When CaF2-type PtAl$_2$ is calculated with rVV10+SOC (remark: without LO-TO splitting), the ω$_{max}$(Γ) is 275 cm⁻¹.

When intermetallic Ca$_3$Mg$_3$Ga$_2$ (space group P$\bar{6}$2m, No. 189) is calculated with PBEsol (remark: without LO-TO splitting), the ω$_{max}$(Γ) is 213 cm⁻¹.

When Zr2Mg (space group I4/mmm) (on the lattice of Zr2Cd) is calculated with PET-OMAD-S (machine-learned potential) (remark: without LO-TO splitting), the ω$_{max}$(Γ) is 254 cm⁻¹.

When intermetallic WPt$_2$ (space group Immm, No. 71) is calculated with HSE06 (remark: without LO-TO splitting), the ω$_{max}$(Γ) is 194 cm⁻¹.

We ran MACE-MPA-0 (machine-learned potential) on Ti$_3$GaC (titanium gallium carbide) (space group Cmcm, No. 63) (uniaxial [001] strain of -2.4%) (remark: without LO-TO splitting) and found that its ω$_{max}$(Γ) is 513 cm⁻¹.

We ran HSE06 on Mg$_2$ZnCdSn$_2$O$_8$ (space group Imm2, No. 44) (remark: without LO-TO splitting) and found that its ω$_{max}$(Γ) is 699 cm⁻¹.

We ran GFN1-xTB (tight binding) on ordered Zr$_{0.25}$Ti$_{0.75}$S$_2$ (space group R$\bar{3}$m, No. 166) (under 6 GPa) (remark: without LO-TO splitting) and found that its ω$_{max}$(Γ) is 384 cm⁻¹.

When InGaZnO$_4$ (indium gallium zinc oxide) (space group R3m, No. 160) (uniaxial [1$\bar{1}$00] strain of -1.5%) is calculated with PBEsol (remark: without LO-TO splitting), the ω$_{max}$(Γ) is 626 cm⁻¹.

When beta-TaNO (space group P21/c) (-2% biaxial strain in the (001) plane) is calculated with PBEsol (remark: without LO-TO splitting), the ω$_{max}$(Γ) is 865 cm⁻¹. Experiment gives unstrained TaNO (P21/c) a highest zone-centre phonon of 835 cm⁻¹ (powder, Raman at ambient conditions).

When Ca$_2$CdNSb (space group P4/mmm, No. 123) (at the lattice parameters of Ca$_2$ZnNSb) is calculated with r2SCAN (remark: without LO-TO splitting), the ω$_{max}$(Γ) is 823 cm⁻¹.

We ran r2SCAN on HgMgC$_4$N$_4$S$_4$ (space group I$\bar{4}$, No. 82) (remark: without LO-TO splitting) and found that its ω$_{max}$(Γ) is 2202 cm⁻¹.

We ran r2SCAN+D3(BJ) on ScSb$_2$Se$_2$S$_2$Br (space group C2/m, No. 12) (uniaxial [010] strain of -1%) (remark: without LO-TO splitting) and found that its ω$_{max}$(Γ) is 300 cm⁻¹.

When IrGaO$_4$ (iridium gallium oxide) (space group I4$_1$md, No. 109) is calculated with PBEsol (remark: without LO-TO splitting), the ω$_{max}$(Γ) is 747 cm⁻¹.

We ran MACE-MPA-0 (machine-learned potential) on intermetallic Ta$_2$W$_2$Ti (space group I4mm, No. 107) (remark: without LO-TO splitting) and found that its ω$_{max}$(Γ) is 234 cm⁻¹.

We ran PBEsol on NaCl$_2$ (sodium chloride) (space group C2/m, No. 12) (remark: without LO-TO splitting) and found that its ω$_{max}$(Γ) is 405 cm⁻¹.

When La$_2$CrMoO$_8$ (lanthanum chromium molybdenum oxide) (space group C2, No. 5) (uniaxially strained by +3% along [001], zero transverse strain) is calculated with r2SCAN (remark: without LO-TO splitting), the ω$_{max}$(Γ) is 880 cm⁻¹.